Computed values

We ran PET-OMAD-S (machine-learned potential) on ordered Cd0.5Zn0.5S (R3m) and found that its Hill-averaged shear modulus GH is 23.78 GPa, its VRH Young's modulus is 63.70 GPa, its elastic stiffness coefficient c11 is 100.2 GPa, its elastic stiffness coefficient c12 is 47.07 GPa, its elastic stiffness coefficient c13 is 44.92 GPa and its elastic stiffness coefficient c33 is 121.6 GPa.

When NbSiC (P4/nmm) is calculated with PET-MAD-S 1.6 (machine-learned potential), the Hill-averaged shear modulus GH is 62.15 GPa, the VRH Young's modulus is 168.8 GPa, the elastic stiffness coefficient c11 is 314.5 GPa, the elastic stiffness coefficient c12 is 169.8 GPa, the elastic stiffness coefficient c13 is 112.2 GPa and the elastic stiffness coefficient c33 is 362.1 GPa.

We ran PET-OMat-S (machine-learned potential) on NbHfCN (I41md) and found that its Hill-averaged shear modulus GH is 154.6 GPa, its VRH Young's modulus is 386.3 GPa, its elastic stiffness coefficient c11 is 565.4 GPa, its elastic stiffness coefficient c12 is 122.6 GPa, its elastic stiffness coefficient c13 is 118.4 GPa and its elastic stiffness coefficient c33 is 473.2 GPa.

When ordered Si0.5Ge0.5 (Pmma) is calculated with PBEsol, the Hill-averaged shear modulus GH is 56.27 GPa, the VRH Young's modulus is 137.1 GPa, the Poisson's ratio (Voigt–Reuss–Hill average) is 0.218, the Vickers hardness (empirical model) is 8.497 GPa and the polycrystalline P-wave velocity is 6.302 km/s.

When Al2HgS4 (I-4) is calculated with PET-OMAD-S (machine-learned potential), the Hill-averaged shear modulus GH is 22.62 GPa, the VRH Young's modulus is 57.12 GPa, the elastic stiffness coefficient c11 is 59.32 GPa, the elastic stiffness coefficient c12 is 28.18 GPa, the elastic stiffness coefficient c13 is 32.13 GPa and the elastic stiffness coefficient c33 is 57.63 GPa.

We ran PET-OMAD-S (machine-learned potential) on TiMo (Pm-3m) and found that its Hill-averaged shear modulus GH is 17.51 GPa, its VRH Young's modulus is 50.70 GPa, its elastic stiffness coefficient c11 is 211.4 GPa, its elastic stiffness coefficient c12 is 135.7 GPa, its elastic stiffness coefficient c44 is 9.84 GPa and its Poisson's ratio (Voigt–Reuss–Hill average) is 0.448.

We ran PET-OMAD-S (machine-learned potential) on half-Heusler BiNiSc (F-43m) and found that its Hill-averaged shear modulus GH is 57.63 GPa, its VRH Young's modulus is 143.3 GPa, its elastic stiffness coefficient c11 is 176.2 GPa, its elastic stiffness coefficient c12 is 51.38 GPa, its elastic stiffness coefficient c44 is 54.66 GPa and its maximum zone-centre vibrational frequency of the computational cell is 229.7 1/cm.

We ran PBEsol on half-Heusler RuNbSb (F-43m) and found that its Hill-averaged shear modulus GH is 71.32 GPa, its VRH Young's modulus is 189.8 GPa, its elastic stiffness coefficient c11 is 283.2 GPa, its elastic stiffness coefficient c12 is 137.9 GPa, its elastic stiffness coefficient c44 is 70.43 GPa and its maximum zone-centre vibrational frequency of the computational cell is 253.4 1/cm.

We ran PBEsol on chalcopyrite GaCuTe2 and found that its Hill-averaged shear modulus GH is 26.57 GPa, its VRH Young's modulus is 68.87 GPa, its elastic stiffness coefficient c11 is 79.42 GPa, its elastic stiffness coefficient c12 is 45.30 GPa and its elastic stiffness coefficient c13 is 44.57 GPa. When it is measured, the Young's modulus is 60.4 GPa (chalcopyrite, ultrasound).

We ran MACE-MPA-0 (machine-learned potential) on WZrN (P3m1) and found that its Hill-averaged shear modulus GH is 43.24 GPa, its VRH Young's modulus is 120.9 GPa, its elastic stiffness coefficient c11 is 300.8 GPa, its elastic stiffness coefficient c12 is 129.3 GPa, its elastic stiffness coefficient c13 is 147.8 GPa and its elastic stiffness coefficient c33 is 325.8 GPa.

We ran PET-OMAD-S (machine-learned potential) on cubic SrF2 (Fm-3m) (external pressure of 3 GPa) and found that its Hill-averaged shear modulus GH is 36.88 GPa, its VRH Young's modulus is 96.31 GPa, its elastic stiffness coefficient c11 is 136.5 GPa, its elastic stiffness coefficient c12 is 55.61 GPa, its elastic stiffness coefficient c44 is 34.68 GPa and its Poisson's ratio (Voigt–Reuss–Hill average) is 0.306. Measurements on SrF2 (Fm-3m) at ambient pressure find a shear modulus of 34.9 GPa (260 K, Hill average of single-crystal elastic constants), a Young's modulus of 88 GPa (298 K), a C11 of 125 GPa (single crystal, 298 K, adiabatic) and a C12 of 44 GPa (single crystal). Measurements on SrF2 (cubic, Fm-3m) at ambient pressure find a C44 of 31.7 GPa (single crystal, 298 K) and a Poisson's ratio of 0.29 (polycrystal, 293 K).

When wurtzite CdTe (P63mc) is calculated with PBEsol, the Hill-averaged shear modulus GH is 13.59 GPa, the VRH Young's modulus is 36.77 GPa, the energy difference ΔE with respect to the zincblende phase is 4.15 meV/atom, the Poisson's ratio (Voigt–Reuss–Hill average) is 0.353 and the polycrystalline P-wave velocity is 3.210 km/s. As measured, CdTe (F-43m) has a shear modulus of 14.2 GPa and a Young's modulus of 38.4 GPa. As measured, CdTe (zincblende, F-43m) has a Poisson's ratio of 0.41 and a longitudinal speed of sound of 3.4 km/s (300 K).

We ran PET-MAD-S 1.6 (machine-learned potential) on WMgBa2Se6 (Fm-3m) and found that its Hill-averaged shear modulus GH is 25.03 GPa, its VRH Young's modulus is 65.67 GPa, its elastic stiffness coefficient c11 is 96.90 GPa, its elastic stiffness coefficient c12 is 38.86 GPa, its elastic stiffness coefficient c44 is 22.67 GPa and its Poisson's ratio (Voigt–Reuss–Hill average) is 0.312.

We ran PBEsol on cubic BaCl2 (Fm-3m) and found that its Hill-averaged shear modulus GH is 13.03 GPa, its VRH Young's modulus is 34.65 GPa, its elastic stiffness coefficient c11 is 56.49 GPa, its elastic stiffness coefficient c12 is 22.67 GPa and its elastic stiffness coefficient c44 is 10.93 GPa.

When Na2HF (P4/mmm) is calculated with PBEsol, the Hill-averaged shear modulus GH is 25.49 GPa, the VRH Young's modulus is 61.78 GPa, the maximum zone-centre vibrational frequency of the computational cell is 839.1 1/cm, the mixing energy relative to NaF and NaH in the Fm-3m structure is 8.508 meV/atom, the Poisson's ratio (Voigt–Reuss–Hill average) is 0.212 and the polycrystalline P-wave velocity is 5.737 km/s.

We ran PBEsol on rock-salt SrO and found that its Hill-averaged shear modulus GH is 59.95 GPa, its VRH Young's modulus is 148.3 GPa, its elastic stiffness coefficient c11 is 185.5 GPa, its elastic stiffness coefficient c12 is 48.14 GPa, its elastic stiffness coefficient c44 is 54.74 GPa and its Poisson's ratio (Voigt–Reuss–Hill average) is 0.237. In experiments on it, the shear modulus is 58.7 GPa (300 K, Hill average of single-crystal elastic constants), the Young's modulus is 143 GPa (cubic, polycrystal, 293 K, isotropic average from single-crystal data), the C11 is 173 GPa (NaCl type, single crystal, 298 K), the C12 is 45 GPa (ultrasonic pulse-echo), the C44 is 59 GPa (cubic, single crystal, 300 K) and the Poisson's ratio is 0.21 (cubic, polycrystal, 293 K).

When YRbS2 (R-3m) (-2% equibiaxial strain in (0001)) is calculated with PBEsol, the Hill-averaged shear modulus GH is 30.20 GPa, the VRH Young's modulus is 75.82 GPa, the elastic stiffness coefficient c11 is 97.82 GPa, the elastic stiffness coefficient c12 is 29.20 GPa and the elastic stiffness coefficient c13 is 29.27 GPa.

We ran PET-OMAD-S (machine-learned potential) on zinc-blende ZnO and found that its Hill-averaged shear modulus GH is 38.65 GPa, its VRH Young's modulus is 106.4 GPa, its elastic stiffness coefficient c11 is 169.5 GPa, its elastic stiffness coefficient c12 is 129.8 GPa, its elastic stiffness coefficient c44 is 60.18 GPa and its maximum zone-centre vibrational frequency of the computational cell is 525.5 1/cm. As measured, ZnO (P63mc) has a shear modulus of 45.6 GPa (polycrystal, 298 K) and a Young's modulus of 119 GPa (ceramic, 298 K, 0.5% porosity).

We ran PET-OMAD-S (machine-learned potential) on Cd2SrSb2 (P-3m1) and found that its Hill-averaged shear modulus GH is 16.19 GPa, its VRH Young's modulus is 42.92 GPa, its elastic stiffness coefficient c11 is 77.97 GPa, its elastic stiffness coefficient c12 is 29.09 GPa, its elastic stiffness coefficient c13 is 24.93 GPa and its elastic stiffness coefficient c33 is 59.33 GPa.

We ran PET-OMAD-S (machine-learned potential) on LaNaO2 (R-3m) and found that its Hill-averaged shear modulus GH is 71.37 GPa, its VRH Young's modulus is 189.8 GPa, its elastic stiffness coefficient c11 is 322.1 GPa, its elastic stiffness coefficient c12 is 132.4 GPa, its elastic stiffness coefficient c13 is 128.2 GPa and its elastic stiffness coefficient c33 is 258.0 GPa.

We ran PBEsol on MgGeN2 (R3m) (+1.2% equibiaxial strain in (0001)) and found that its Hill-averaged shear modulus GH is 68.43 GPa, its VRH Young's modulus is 174.1 GPa, its elastic stiffness coefficient c11 is 239.1 GPa, its elastic stiffness coefficient c12 is 82.71 GPa, its elastic stiffness coefficient c13 is 54.61 GPa and its elastic stiffness coefficient c33 is 284.3 GPa.

We ran PET-OMat-S (machine-learned potential) on Au3CsTe2 (P-3m1) and found that its Hill-averaged shear modulus GH is 2.03 GPa, its VRH Young's modulus is 5.43 GPa, its elastic stiffness coefficient c11 is 9.30 GPa, its elastic stiffness coefficient c12 is 5.47 GPa, its elastic stiffness coefficient c13 is 4.39 GPa and its elastic stiffness coefficient c33 is 5.60 GPa.

When galena (PbS) (Fm-3m) is calculated with PET-OMAD-S (machine-learned potential), the Hill-averaged shear modulus GH is 25.23 GPa, the VRH Young's modulus is 65.36 GPa, the elastic stiffness coefficient c11 is 136.2 GPa, the elastic stiffness coefficient c12 is 11.69 GPa, the elastic stiffness coefficient c44 is 12.34 GPa and the Poisson's ratio (Voigt–Reuss–Hill average) is 0.295. In the lab, it shows a shear modulus of 33 GPa (cubic, polycrystal, 293 K, isotropic average from single-crystal data), a Young's modulus of 84 GPa (cubic, polycrystal, 293 K), a C11 of 124 GPa (galena, 298 K), a C12 of 29.8 GPa (cubic), a C44 of 25 GPa (galena, single crystal, 298 K) and a Poisson's ratio of 0.276 (isotropic average of measured elastic constants).

When Nb2TaTiC4 (P4/mmm) is calculated with MACE-MPA-0 (machine-learned potential), the Hill-averaged shear modulus GH is 203.3 GPa, the VRH Young's modulus is 505.1 GPa, the elastic stiffness coefficient c11 is 677.7 GPa, the elastic stiffness coefficient c12 is 156.5 GPa, the elastic stiffness coefficient c13 is 150.7 GPa and the elastic stiffness coefficient c33 is 665.8 GPa.